Computed values

| Formula | Space group | System | measured | Method | Remark | Result |
|---|---|---|---|---|---|---|
| face-centered cubic copper (1 1 1) surface | - | 16.8 Å film | - | PW91 | - | electronic density of states near the Fermi level (within about 0.2 eV) 0.318 states/eV per atom |
| Fe5PtNi4 (1 1 0) surface | P4/mmm | 3.6 Å film | - | DFT (PBEsol) | - | average nearest-neighbor distance 2.402 Å; geometric slab thickness excluding atomic radii 1.947 Å; shortest interatomic distance d_min 2.377 Å |
| zirconium monosilicide (ZrSi) | - | thin film exposing the (010) face, about 10 Å thick | - | DFT (PBE) | - | work function φ 3.51 eV |
| tetragonal BiOI | P4/nmm | sheet, 2 layers | - | LAK | - | electron affinity (EA) 4.48 eV |
| TiVO4 | I-4m2 | (100) surface, 3.8 Å film | - | DFT (PBE) | - | electronic density of states near the Fermi level (within about 0.2 eV) 0.570 states/eV per atom; spin polarisation near the Fermi level 78.08 %; largest atomic spin magnetic moment 0.723 μB |
| LaCu2Sn2 (1 0 0) surface | P4/nmm | 9.0 Å film | - | r2SCAN meta-GGA | - | electronic density of states near the Fermi level (within about 0.2 eV) 0.506 states/eV per atom |
| beta-gallia (1 0 0) surface | C2/m | 17.9 Å film | - | RPBE | - | ionization potential (IP) 6.87 eV |
| Ba2ZrTiO6 | Fm-3m | - | - | DFT (PBEsol) | - | orientationally averaged electronic relative permittivity εr,∞ 5.703; orientationally averaged refractive index in the long-wavelength limit 2.388; birefringence (ne − no) 0.000 |
| NiWO4 | P2/c | (001) surface, 9.9 Å film | - | DFT (PBE) | - | ionization potential (IP) 6.61 eV |
| A15 trichromium silicide | - | - | volume = 11.81 Å³/atom (diffraction) | SevenNet-0 (machine-learned potential) | - | volume 11.5 A^3/atom |
| Ga4SeS3 | Imm2 | - | - | PBE+D3(BJ) | - | lattice parameter along the a axis 3.650 Å; lattice parameter b 31.22 Å; lattice parameter c 6.316 Å |
| α-AlF3 | R-3c | - | band gap = 11.0 eV (approximate value) | GLLB-SC | - | calculated Eg 13.41 eV |
| nickel monosulfide (NiS) | P42/mmc | (1 0 1) slab, 5.7 Å film | - | PET-OMat-S (machine-learned potential) | - | surface formation energy 0.38 J m-2 |
| TlGaPAs (11-20) surface | P3m1 | 4.1 Å film | - | DFT (PBEsol) | - | calculated Eg 1.61 eV |
| PtCoO2 (11-20) surface | R-3m | 7.0 Å film | - | r2SCAN meta-GGA | - | electronic density of states near the Fermi level (within about 0.2 eV) 0.307 states/eV per atom; spin polarisation near the Fermi level 58.02 %; largest atomic spin magnetic moment 2.235 μB |
| SrPtSi | P213 | neutral interstitial Pt, 24-atom cell | - | WC | - | electronic density of states near the Fermi level (within about 0.4 eV) 0.290 states/eV per atom |
| SrCaTi2O6 | I-42m | (100) surface, 8.1 Å film | - | DFT (PBE) | - | ionization potential (IP) 6.26 eV |
| HfSn | R-3m | (11-20) surface, 9.6 Å film | - | PET-MAD-S 1.6 (machine-learned potential) | - | surface formation energy 1.33 J m-2 |
| GeSi4C4Sn | Cm | neutral Si monovacancy (site 3 of 4), 30-atom cell, from the pure elements | - | PBE+D3(BJ) | doubtful: it includes the strain energy of another functional's geometry | ΔEf -1.54 eV |
| CuTiO2 (11-20) surface | R-3m | 4.4 Å film | - | DFT (PBE) | - | surface formation energy 0.97 J m-2 |
| Hf4TiS2Se8 | P3m1 | neutral S-on-Hf antisite (site 1 of 4), 45-atom cell | - | r2SCAN+D3(BJ) | - | average outward breathing displacement of the defect's nearest neighbours -0.090 Å; displacement d_max of the most displaced host atom 0.173 Å |
| TiMo3N4 | P-6m2 | O substituting for N (next to 6 Mo), under +1.5% of biaxial strain in the (0001) plane, 1 in 16 | - | DFT (PBE) | - | lattice parameter along the a axis 2.899 Å; lattice parameter c 11.26 Å; ⟨dNN⟩ (dopant site, 6-fold coordination) 2.275 Å; relative variation of the volume per atom 0.141 % |
| rock-salt holmium monobismuthide (0 0 1) surface | - | 6.3 Å film | - | DFT (PBE) | doubtful: the cells may be in different spin or electronic states, so their differences needn't come from the stated change | electronic density of states near the Fermi level (within about 0.2 eV) 2.541 states/eV per atom; spin polarisation near the Fermi level -94.51 %; largest atomic spin magnetic moment 3.929 μB |
| H4NBr (1 1 0) surface | P-43m | 11.2 Å film | - | DFT (PBEsol) | - | surface formation energy 0.19 J m-2 |
| ZnSiN2 | R3m | (11-20) surface, 4.6 Å film | - | HSE06@PBE | - | electron affinity (EA) 4.20 eV |
| Al5P2As3 | Imm2 | neutral P-on-As antisite (site 1 of 2), 30-atom cell | - | PBE0 | - | calculated maximum gap around the Fermi energy 2.802 eV; calculated E_LUMO − E_HOMO 2.802 eV |
| CsK | P4/mmm | - | - | DFT (PBEsol) | - | density 1.654 g/cm^3; average nearest-neighbor distance 4.827 Å; shortest interatomic distance d_min 4.827 Å |
| CaBe2Ge2 | Cmme | In substituting for Ge (5-fold site), 1 in 12 | - | PET-OMAD-S (machine-learned potential) | - | substitution energy E_sub 1.25 eV |
| Co3Pd2 (1 1 0) surface | I4/mmm | 5.5 Å film | - | DFT (PBEsol) | - | surface formation energy 2.27 J m-2 |
| L12 LuGa3 | - | - | - | WC | doubtful | mean carrier speed at the Fermi energy 7.506 10⁵ m/s |
| caesium hexafluorobismuthate (CsBiF6) | R-3 | (11-20) slab, 8.2 Å film | - | HSE06@PBE | - | calculated Eg 5.19 eV |
| InGa2AsSb2 (11-20) surface | P3m1 | 8.8 Å film | - | r2SCAN+D4 | doubtful: it includes the strain energy of another functional's geometry | surface formation energy 0.52 J m-2 |